Ce2Zn5Sn (Cmcm): theory against experiment

### Volume
| source | value | notes |
|---|---|---|
| r²SCAN | 20.89 Å³/atom | calculated |
| measured | 21.32 Å³/atom | 200 K, diffraction |